Calculated properties

Within an optimally tuned hybrid with spin-orbit coupling, cubic Cu3TaTe4 (P-43m, #215) is found to have a calculated energy band gap of 1.7 eV.
Sb2(SO3)2(SO4) (C2/c) was studied in GW (G0W0@r²SCAN), where its calculated energy band gap equals 6.3 eV.
Within r²SCAN0, Sc2TiO5 (Cmc21) is found to have a calculated energy band gap of 6.2 eV.
orthorhombic GdBiO3 (Pnma, #62) was studied in HSE06 hybrid DFT, where its calculated energy band gap equals 3.9 eV. Measurements on GdBiO3 (fluorite-type cubic, Fm-3m) find a band gap of 2.25 eV (powder, UV-Vis diffuse reflectance).
tetragonal BaSe3 (P-42_1m, #113) was studied in GW (G0W0@HSE06), where its calculated energy band gap equals 2.5 eV. Experiment gives it a band gap of 1.6 eV (powder, optical absorption edge).
Within r²SCAN+U, monoclinic Ga4VO8 (C2/m, #12) is found to have a calculated energy band gap of 1.5 eV.
orthorhombic ZnAl2GeN4 (Pmn2_1, #31) was studied in DD-RSH-CAM with spin-orbit coupling, where its calculated energy band gap equals 5.1 eV.
cubic Fe13Ga3 (Pm-3m, #221) was studied in r2SCAN meta-GGA, where its calculated energy band gap equals 0.0 eV.
orthorhombic TaReSi (Ima2, #46) was studied in r2SCAN meta-GGA, where its calculated energy band gap equals 0.0 eV. Experiment gives it a band gap of 0 eV (a metal, no gap).
cubic Sc4C3 (I-43d, #220) was studied in r2SCAN meta-GGA, where its calculated energy band gap equals 0.6 eV.
Within HSE06 hybrid DFT, orthorhombic La2GdO3 (Immm, #71) is found to have a calculated energy band gap of 0.0 eV.
Within HSE06 hybrid DFT, hexagonal Ca3SbBO3 (P6_3/mmc, #194) is found to have a calculated energy band gap of 2.9 eV.